First-principles data

r2SCAN predicts that TlNiAlF6 (P312) (+1.2% biaxial strain in the (0001) plane) (remark: doubtful: two programs disagree under PBEsol) has a theoretical VBM–CBM gap of 3.35 eV.
r2SCAN gives Sc3Ga2Al3P8 (Cmm2) a m_e* of 0.37 m_0.
PBEsol predicts that Ru4NiAl5 (C2/m) has an average Al-site bond length (14 nearest neighbors) of 2.729 angstrom.
HSEsol predicts that Pb5S2SeTe2 (I4mm) (under biaxial strain of +2.4% in the (110) plane) has a theoretical E_g (direct) of 0.972 eV.
r2SCAN gives TiCo2Sn (P4/mmm) a lattice parameter a of 3.098 angstrom, a c of 5.942 angstrom, a theoretical density of 8.285 g cm⁻³, a ⟨d_NN⟩ of 2.616 angstrom, a shortest bond length from Ti to its first coordination sphere of 2.583 angstrom and a maximum first-shell Ti–neighbour separation r_max of 2.583 angstrom. Experiment gives TiCo2Sn (AlCu2Mn type, Fm-3m) a density of 8.49 g/cm³ (X-ray density).
HSE06 predicts that Nb3Mo2Ru5 (P4/mmm) has an electronic density of states near the Fermi level (within about 0.2 eV) of 0.841 states/eV per atom.
r2SCAN+SOC gives Ba2PtCu (R3m) a cell volume per atom of 36.9 Å³/atom.
HSE06 gives C13H11Br2N2Sb (Cm) (under biaxial strain of -0.8% in the (001) plane) a cell volume per atom of 14.7 Å³/atom. Measurements on unstrained C13H11Br2N2Sb (Cm) find a volume of 12.23 Å³/atom (120 K, diffraction).
PBEsol gives NaHgSe (C2/m) (uniaxial strain ε = -1% along [001]) (remark: doubtful) a m_e* of 0.21 m_0.
PBEsol gives Y3Pd2Zn4 (C2/m) a cell volume per atom of 19.1 Å³/atom.
PBEsol predicts that chalcopyrite magnesium silicon phosphide (uniaxial strain ε = +1% along [100]) has a strong-absorption edge at α = 10 × 10⁴ cm⁻¹ of 2.630 eV, a reflectance R at λ = 589 nm of 32.85 %, a refractive index n (λ = 589 nm) of 3.685, an absorption index k at 589 nm of 0.044, a refractive index n (λ = 193 nm) of 1.453 and an absorption index k at 193 nm of 2.600.
PET-OMat-S (machine-learned potential) gives La2Cd6SiGe (Amm2) a formation energy from the elements of -0.35 eV per atom.
vdW-DF3-opt2 gives ordered HfS1.5Te0.5 (P3m1) a formation energy from the elements of -1.50 eV per atom.
PBEsol predicts that BaMn4InO7 (F-43m) has a magnetic moment of 1.31 μ_B/atom.
SevenNet-0 (machine-learned potential) gives KCaTi2O6 (P4/mmm) a formation energy from the elements of -2.71 eV per atom.
HSE06 gives Ru2Sn3Pb (Fmm2) (remark: without LO-TO splitting) a highest phonon wavenumber at q = 0 (without LO–TO splitting) of 225 cm⁻¹.